Simulation summary

* KF in P63/mmc: DD-r2SCANH calculated band gap 12.20 eV [experiment: KF (Fm-3m): band gap = 10.8 eV]